First-principles data

r2SCAN gives WMoCAl (P3m1, trigonal) (on the lattice of WMoCSi) an electrical resistivity at 300 K of 34.8 uOhm cm.
PBEsol predicts that IrAl2 (P4/mmm, tetragonal) has an electrical resistivity at 300 K of 9.5 uOhm cm.
PBEsol gives TiAgAl (I4mm) an electrical resistivity at 300 K of 14.8 uOhm cm.
PBEsol gives TaCuNiAl (P4mm, tetragonal) an electrical resistivity at 300 K of 18.8 uOhm cm.
r2SCAN predicts that beryllium (P63/mmc, hexagonal) has an electrical resistivity at 300 K of 3.2 uOhm cm. Measurements on it find a resistivity of 4 μΩ cm (α hcp, 293 K).
r2SCAN predicts that face-centered cubic platinum has an electrical resistivity at 300 K of 10.5 uOhm cm. Experiment gives it a resistivity of 10.6 μΩ cm (wire).
PBEsol predicts that B1 yttrium monoarsenide has an electrical resistivity at 300 K of 20.0 uOhm cm.
PBEsol predicts that TaNbCN (P3m1) (on the lattice of TaMoCN) has an electrical resistivity at 300 K of 20.5 uOhm cm.
PBEsol predicts that MoNbSi (P3m1) (on the lattice of TaNbSi) has an electrical resistivity at 300 K of 40.9 uOhm cm.
r2SCAN gives lutecium (P63/mmc, hexagonal) an electrical resistivity at 300 K of 50.6 uOhm cm. As measured, it has a resistivity of 58.2 μΩ cm (polycrystal, 295 K, handbook value).
r2SCAN predicts that HfZrC2 (P4/mmm) has an electrical resistivity at 300 K of 16.3 uOhm cm.
PBEsol gives B2 MgAu (Pm-3m) an electrical resistivity at 300 K of 5.7 uOhm cm.
PBEsol predicts that Ta2Mo3 (R-3m, rhombohedral) has an electrical resistivity at 300 K of 5.5 uOhm cm. Experiment gives Mo0.6Ta0.4 (alloy, Im-3m) a resistivity of 21.2 μΩ cm (273 K, dc four-probe).
r2SCAN predicts that SrAl4 (I4/mmm, tetragonal) has an electrical resistivity at 300 K of 23.3 uOhm cm.
PBEsol predicts that WVGe2Si2 (P4/mmm, tetragonal) has an electrical resistivity at 300 K of 19.3 uOhm cm.
r2SCAN predicts that antiperovskite Sc3InN (Pm-3m) has an electrical resistivity at 300 K of 21.5 uOhm cm.